When tetragonal Co4ZnO5 (space group I-4) is calculated with PBE+U, the theoretical minimum direct energy gap is 1.28 eV.
We ran DFT-PBE on Y2CoAl6 (space group Fm-3m) and found that its calculated density is 4.03 g/cm³, its E_compound − E_competing phases is 40 meV atom⁻¹, its atomization energy per atom is 4.27 eV per atom and its DOS at EF is 0.30 per eV per atom.
We ran DFT-PBE on monoclinic CuGd2S4 (space group C2/m) and found that its average volume per atom is 22.1 Å³ per atom.
When hexagonal Be4NbSi (space group P-6m2) is calculated with DFT-r2SCAN, the magnetic moment per atom is 0.00 μ_B/atom.
We ran DFT-r2SCAN on orthorhombic Ni4BaS4 (space group Cmmm) and found that its formation energy is -0.83 eV per atom.
We ran r²SCAN+rVV10 on rhombohedral GdBrCl (space group R3m) and found that its E_exfol is 13.3 meV/Å^2.
Experimentally, Cu2BaGeSe4 (P3121) has a band gap of 1.88 eV (powder). We ran DFT-r2SCAN on monoclinic Cu2BaGeSe4 (space group P2/c) and found that its theoretical minimum direct energy gap is 0.86 eV.
When triclinic NbAg2RbS4 (space group P1) is calculated with r²SCAN+rVV10, the magnetic moment per atom is 0.00 μ_B/atom.
When PtAu (space group P3m1) is calculated with DFT-r2SCAN, the calculated density is 19.89 g/cm³, the E_compound − E_competing phases is 20 meV atom⁻¹, the atomization energy per atom is 4.53 eV per atom and the DOS at EF is 0.97 per eV per atom.
When tetragonal CoNbC2 (space group P4/nmm) is calculated with DFT-r2SCAN, the formation energy is 0.06 eV per atom.
When MgIr2P2 (space group P3121) is calculated with DFT-r2SCAN, the theoretical band gap Eg is 0.17 eV.
When orthorhombic BaCO3 (space group Pnma) is calculated with DFT-HSE06, the theoretical band gap Eg is 6.29 eV.
When Yb2O3 (space group P-3m1) is calculated with DFT-PBEsol, the Hubbard-I promotion energy of an f electron into empty conduction states is 7.2 eV.
When orthorhombic GaNiSc (space group Pnma) is calculated with DFT-r2SCAN, the G is 31 GPa and the E is 87 GPa.
We ran DFT-HSE06 on hexagonal WTiBaO6 (space group P6322) and found that its theoretical minimum direct energy gap is 4.79 eV.
We ran r²SCAN+rVV10 on tetragonal Mn2NaCsP2 (space group P4mm) and found that its average volume per atom is 24.1 Å³ per atom.